When Y₃PSb₂ (Fmmm, #69) is calculated with r2SCAN meta-GGA, the atomic volume is 27.6 Å3/atom.
We ran DFT (PBEsol) on BeMg₂ZnS₄ (C2, #5) (remark: doubtful: it relaxed to a cell whose proportions differ from the given one's by over 8%) and found that its atomic volume is 19.3 Å3/atom.
We ran DFT (PBEsol) on Ba₃CrN₃ (P6₃/m, #176) and found that its atomic volume is 22.4 Å3/atom.
When Ni₈Si₇Ge (R3, #146) is calculated with PET-OMat-S (machine-learned potential), the atomic volume is 11.6 Å3/atom.
When Co₅In₂Ni (Cm, #8) is calculated with r2SCAN meta-GGA, the atomic volume is 13.6 Å3/atom.
When Ti₂Pd (Fmmm, #69) is calculated with MACE-MPA-0 (machine-learned potential), the atomic volume is 16.0 Å3/atom. When Ti2Pd (I4/mmm) is measured, the volume is 16.00 Å³/atom (diffraction).
We ran r2SCAN meta-GGA on Ca₄FeNi₂C₅ (C2/m, #12) (remark: not the ground state; doubtful) and found that its atomic volume is 16.0 Å3/atom.
When Na₉Ag₃Sb₄O₁₆ (P2, #3) is calculated with SevenNet-0 (machine-learned potential), the atomic volume is 13.5 Å3/atom.
When Cs₃InF₄ (R3m, #160) is calculated with HSE06 hybrid DFT, the atomic volume is 27.3 Å3/atom.
We ran PET-OMat-S (machine-learned potential) on MnRuIrGe (F4̄3m, #216) and found that its atomic volume is 13.9 Å3/atom.
When HgZnTe₂ (I4̄2d, #122) is calculated with HSE06 hybrid DFT, the atomic volume is 32.0 Å3/atom.
We ran SevenNet-l3i5 (machine-learned potential) on HfPtGe (P6̄2m, #189) and found that its atomic volume is 17.3 Å3/atom.
When Y₄RhNi (C2/c, #15) is calculated with r2SCAN meta-GGA, the atomic volume is 24.9 Å3/atom.
When Mn₂Pd₁₂BiSb (I4/mmm, #139) is calculated with DFT (PBEsol), the atomic volume is 15.3 Å3/atom.
We ran HSE06 hybrid DFT on La2YScO6 (P-6m2) and found that its atomic volume is 19.5 Å3/atom.
When MgSb₂F₈ (C2/m, #12) is calculated with PET-MAD-S 1.6+D3(BJ) (machine-learned potential), the atomic volume is 13.9 Å3/atom.
When NbSe₂Cl₂ (P1̄, #2) is calculated with SevenNet-l3i5+D3(BJ) (machine-learned potential), the atomic volume is 23.3 Å3/atom. Experiment gives it a volume of 23.68 Å³/atom (diffraction).
When Ca2ZnCdAsP (Pm) is calculated with DFT (PBEsol), the atomic volume is 22.9 Å3/atom.
We ran r2SCAN+rVV10 on Sc₄IrCoNi₂ (R3̄m, #166) and found that its atomic volume is 15.5 Å3/atom.
When Ir₄Ni₄Pd (I4/mmm, #139) is calculated with DFT (PBEsol), the atomic volume is 12.6 Å3/atom.
We ran PET-OMAD-S (machine-learned potential) on Sc₅CN₄ (I4/m, #87) and found that its atomic volume is 11.4 Å3/atom.
When Rb₆Te₅Se (P31m, #157) is calculated with vdW-DF2, the atomic volume is 49.4 Å3/atom.
We ran DFT (PBEsol) on Mg₅RhCu (C2/m, #12) and found that its atomic volume is 18.7 Å3/atom.
When W₃PN₂ (P6̄2c, #190) is calculated with DFT (PBEsol), the atomic volume is 11.6 Å3/atom.